Simulation summary

In the lab, unstrained Ni3Ge (Cu3Au type, Pm-3m) shows a = 3.556 Å. Within r²SCAN, L12 Ni₃Ge (biaxially strained by -3% in the (111) plane) is found to have a cell length a of 3.489 Å, a D_calc of 9.739 g/cm3, a mean nearest-neighbor separation of 2.423 Å, a minimum first-shell distance around Ni of 2.423 Å, a d_max from Ni to its first coordination shell of 2.511 Å and a strain perpendicular to the (111) plane of 2.235 %.
Within GGA-PBEsol, orthorhombic ScTi [Pmma] is found to have a B0 of 78 GPa.
orthorhombic PdCd [Pnma] was studied in r²SCAN (remark: without LO-TO splitting), where its ω_max(Γ) equals 180 cm-1.
Within r2SCAN-L, Pt10InSn [C2/m] is found to have an electronic DOS in a window of about ±0.4 eV centered on the Fermi energy of 0.866 states/eV per atom and an E_mix (ref. Pt₅In and Pt₅Sn, both C2/m) of -2.684 meV atom⁻¹.
tetragonal CaZnGeS₄ [I-4] was studied in PET-OMat-S+D3(BJ) (machine-learned potential), where its B0 equals 40 GPa.
Within GGA-PBEsol, tetragonal ScHfGa₆ [P4/mmm] is found to have a B0 of 95 GPa.
CaZr2SO8 [Cmmm] was studied in GGA-PBEsol, where its B0 equals 196 GPa.
Within SOGGA, CuAuAg4 [C2/m] is found to have a V/N of 15.6 Å³ per atom.
tetragonal BeCdGe₂Sb₄ [I-4] was studied in SevenNet-0 (machine-learned potential), where its V/N equals 29.8 Å³ per atom.
monoclinic Hf₂TiTe₆ [C2/m] was studied in rVV10, where its electronic DOS in a window of about ±0.2 eV centered on the Fermi energy equals 0.364 states/eV per atom.
trigonal Ag₃Ga₃S₃Te₂Se [P31m] was studied in r2SCAN+D3(BJ), where its electronic DOS in a window of about ±0.4 eV centered on the Fermi energy equals 0.460 states/eV per atom.
tetragonal LaMnSi₃ [I4mm] was studied in PET-OMat-S (machine-learned potential), where its B0 equals 106 GPa.
When Sr2Ta2O7 (Cmcm) is measured, the band gap is 4.6 eV. Within GW (G0W0@PBEsol), Sr2Ta2O7 [Cmcm] is found to have a calculated direct gap Eg,dir of 4.678 eV.
Within PET-OMat-S (machine-learned potential), orthorhombic ordered Hf₀.₅Ti₀.₅PtW [Imm2] (with the lattice vectors of HfTiNi₂W₂) is found to have a softest optical mode frequency at q = 0 (negative if unstable) of -41.11 cm-1.
Within r²SCAN, tetragonal Rb₂CsIrCl₆ [I4/m] is found to have an E_f of -1.64 eV per atom.
When KH (Fm-3m) is measured, the volume is 23.15 Å³/atom (diffraction). Within HSE06, CsCl-type KH is found to have a V/N of 19.5 Å³ per atom.
trigonal NaCaLaF₆ [P3] was studied in PET-MAD-S 1.6 (machine-learned potential) (remark: without LO-TO splitting), where its ω_max(Γ) equals 407 cm-1.
Experiment gives unstrained ZnS (F-43m) a refractive index of 2.26 (infrared ATR crystal). zincblende ZnS [F-43m] (-3% [001] uniaxial strain) was studied in HSE06+BSE, where its n at 589 nm including e–h interaction equals 2.646.
Within GGA-PBEsol, tetragonal MnZnGe [P4/nmm] (remark: not the ground state; without LO-TO splitting) is found to have an ω_max(Γ) of 285 cm-1.
cubic HfPtSi [F-43m] (-1% [001] uniaxial strain) was studied in PET-MAD-S 1.6 (machine-learned potential), where its strain energy equals 0.875 meV atom⁻¹ and its uniaxial stress σ (positive in tension) equals -1.509 GPa.
Within LDA, orthorhombic H₂I₃ [Fdd2] is found to have a calculated band gap of 0.00 eV.
TiSi3C4 [Amm2] (+2% biaxial strain in the (001) plane, other dimensions held) was studied in r²SCAN, where its mean nearest-neighbor separation equals 1.927 Å, its minimum first-shell distance around C equals 1.902 Å and its d_max from C to its first coordination shell equals 2.040 Å.
rhombohedral CsOsF₆ [R-3m] was studied in MS-B86bl, where its largest single-site spin moment (m_max) equals 2.246 μ_B.
monoclinic ordered Al₀.₇₅In₀.₂₅P₀.₅Sb₀.₅ [Cm] was studied in r2SCAN+SOC, where its V/N equals 25.8 Å³ per atom.
Within GGA-PBEsol, K2Cd2OSe2 [C2/m] (+3% biaxial strain in the (010) plane, other dimensions held) is found to have a softest optical mode frequency at q = 0 (negative if unstable) of 58.10 cm-1.
trigonal InGaAlAs₃ [P3m1] was studied in mBJ, where its hole conductivity effective mass (directional harmonic mean) equals 0.213 m_0.
Cu3AgCl4 [I-42m] (+0.8% biaxial strain in the (001) plane) was studied in MACE-MPA-0+D3(BJ) (machine-learned potential), where its softest optical mode frequency at q = 0 (negative if unstable) equals 19.05 cm-1.
tetragonal Cu₂CaSiSe₄ [I-42m] was studied in HSE06, where its V/N equals 23.5 Å³ per atom.
Within MVS, monoclinic YNbO₄ [P2₁/c] is found to have a hole conductivity effective mass (directional harmonic mean) of 3.520 m_0.
monoclinic Cu₂HgSiSeTe₃ [Cm] was studied in HSE06, where its E_f equals -0.28 eV per atom.
Cd2Zn3S3Se2 [R3m] was studied in r²SCAN, where its hole conductivity effective mass (directional harmonic mean) equals 0.401 m_0.
rhombohedral Au₂CuSb₂Sn [R3m] was studied in GGA-PBEsol, where its D_calc equals 9.984 g/cm3, its mean nearest-neighbor separation equals 2.718 Å, its cell length a equals 4.471 Å, its unit-cell edge length c equals 23.63 Å and its average distance from the Sb site to its first coordination shell equals 3.042 Å.